C2H10K4N2OPbSe4 (P-1): theory against experiment

### Volume
| source | value | notes |
|---|---|---|
| experiment | 16.93 Å³/atom | 100 K, diffraction |
| r2SCAN+rVV10 | 16.72 Å³/atom | calculated |